Calculated properties

We ran PBEsol on a Cr dopant on a Rh site (Cr_Rh) in RhSn2 (I4/mcm) (1 in every 8 substituted) and found that its unit-cell edge length a is 6.437 Å, its lattice parameter c is 5.624 Å, its ⟨d_NN⟩ (dopant site, 10-fold coordination) is 2.792 Å and its relative change in volume per atom is 0.303 %.
We ran r²SCAN on ScZr12Al3 (P4/mmm) and found that its unit-cell edge length a is 4.422 Å and its lattice parameter c is 17.70 Å.
When La12In3Al (P4/mmm) is calculated with r²SCAN, the unit-cell edge length a is 5.047 Å and the lattice parameter c is 20.25 Å.
We ran r²SCAN on Ti4Ni2P3 (Amm2) and found that its unit-cell edge length a is 3.460 Å, its b is 10.77 Å and its lattice parameter c is 6.315 Å.
When a Br dopant on a Se site (Br_Se) (site 1 of 2) in Hg2Zn3S3Se2 (R3m) (1 in every 8 substituted) is calculated with r²SCAN, the unit-cell edge length a is 3.987 Å, the lattice parameter c is 51.11 Å, the ⟨d_NN⟩ (dopant site, 4-fold coordination) is 2.836 Å and the relative change in volume per atom is 1.167 %.
When a Zr dopant on a Ti site (Zr_Ti) in MgTiFe4 (F-43m) (1 in every 4 substituted) is calculated with r²SCAN (remark: doubtful), the unit-cell edge length a is 6.926 Å, the ⟨d_NN⟩ (dopant site, 16-fold coordination) is 2.928 Å and the relative change in volume per atom is 1.653 %.
We ran r²SCAN+D3(BJ) on PdSe6Br2 (P-1) and found that its unit-cell edge length a is 4.398 Å, its b is 7.591 Å and its lattice parameter c is 8.018 Å. As measured, it has a = 4.395, b = 7.605, c = 7.992 Å (X-ray diffraction, on the paper's own axes).
We ran r²SCAN+D3(BJ) on BiSb5Se3Te6 (P3m1) and found that its unit-cell edge length a is 4.213 Å and its lattice parameter c is 30.34 Å.
When Pt3S2Se2Te2 (P3m1) is calculated with r²SCAN+D3(BJ), the unit-cell edge length a is 3.783 Å and the lattice parameter c is 15.39 Å.
We ran HSE06 on TlZnCl3 (Cc) and found that its unit-cell edge length a is 8.545 Å, its b is 10.89 Å and its lattice parameter c is 7.146 Å.
We ran HSE06 on Cd substituting for In (site 1 of 2) in monoclinic InVO4 (C2/m) (1 in 4) and found that its unit-cell edge length a is 10.01 Å, its b is 9.797 Å, its lattice parameter c is 7.052 Å, its ⟨d_NN⟩ (dopant site, 6-fold coordination) is 2.304 Å and its relative change in volume per atom is 1.039 %.
When a Si dopant on a Ga site (Si_Ga) (site 1 of 3) in In3Ga3P5As (Pm) (1 in every 6 substituted) is calculated with r²SCAN, the unit-cell edge length a is 7.010 Å, the b is 4.047 Å, the lattice parameter c is 9.876 Å, the ⟨d_NN⟩ (dopant site, 4-fold coordination) is 2.356 Å and the relative change in volume per atom is -0.063 %.
We ran r²SCAN on La2NiCuGe2 (P-6m2) and found that its unit-cell edge length a is 4.199 Å and its lattice parameter c is 8.529 Å.
When a Ca dopant on a Ba site (Ca_Ba) in Ba2SrAu (P4/mmm) (1 in every 16 substituted) is calculated with r²SCAN, the unit-cell edge length a is 4.064 Å, the lattice parameter c is 10.86 Å, the ⟨d_NN⟩ (dopant site, 5-fold coordination) is 3.329 Å and the relative change in volume per atom is -1.518 %.
When a Bi dopant on a Sn site (Bi_Sn) (site 1 of 3) in Sr2MgGa3Sn4 (C222) (1 in every 12 substituted) is calculated with r²SCAN, the unit-cell edge length a is 7.202 Å, the b is 7.006 Å, the lattice parameter c is 10.75 Å, the ⟨d_NN⟩ (dopant site, 4-fold coordination) is 2.962 Å and the relative change in volume per atom is 1.044 %.
When Sn5Ge11 (P-4m2) is calculated with r²SCAN, the unit-cell edge length a is 4.220 Å and the lattice parameter c is 23.87 Å.
We ran r²SCAN+rVV10 on SnO (Pca21) and found that its unit-cell edge length a is 5.343 Å, its b is 5.618 Å and its lattice parameter c is 5.069 Å.
When Hf10Ge7 (P-31m) is calculated with r²SCAN, the unit-cell edge length a is 8.076 Å and the lattice parameter c is 5.639 Å.
We ran HSE06 on ZrGe2N4 (Cc) and found that its unit-cell edge length a is 6.427 Å, its b is 9.951 Å and its lattice parameter c is 5.874 Å.
We ran r²SCAN on a Se dopant on a Cl site (Se_Cl) in KAgRuCl6 (P312) (Se doping level: 5.56%) and found that its unit-cell edge length a is 6.618 Å, its lattice parameter c is 6.679 Å, its mean shortest interatomic distance from the doping site is 2.293 Å and its relative change in volume per atom is -0.251 %.
We ran PBEsol on an Ag dopant on a Cu site (Ag_Cu) in Co5Cu2 (R-3m) (Ag doping level: 25%) and found that its unit-cell edge length a is 2.499 Å, its lattice parameter c is 43.11 Å, its ⟨d_NN⟩ (dopant site, 12-fold coordination) is 2.629 Å and its relative change in volume per atom is 4.080 %.
When a Zn dopant on a Cu site (Zn_Cu) in Cu2GeSeTe2 (Cm) (1 in every 12 substituted) is calculated with r²SCAN, the unit-cell edge length a is 7.103 Å, the b is 12.43 Å, the lattice parameter c is 6.887 Å, the ⟨d_NN⟩ (dopant site, 4-fold coordination) is 2.606 Å and the relative change in volume per atom is 1.218 %.
We ran r²SCAN on D03-ordered Fe3Al and found that its unit-cell edge length a is 5.782 Å. When it is measured, a = 5.792 Å (BiF3 type (D03)).
We ran r²SCAN+D3(BJ) on ZrSeTe (C2/m) and found that its unit-cell edge length a is 14.48 Å, its b is 3.891 Å, its lattice parameter c is 6.729 Å, its density is 5.791 g cm⁻³, its average nearest-neighbor distance ⟨d_NN⟩ is 2.754 Å and its lattice angle β of the conventional cell is 115.7 deg.